DFT results

Compound; Space group; Case; observed; Method; Computed bandgap energy [eV]
LaHfNO2; Pmma; at 7.5 GPa; LaHfNO2 (Pnma) at ambient pressure: band gap 3.35 eV; LDA; 1.3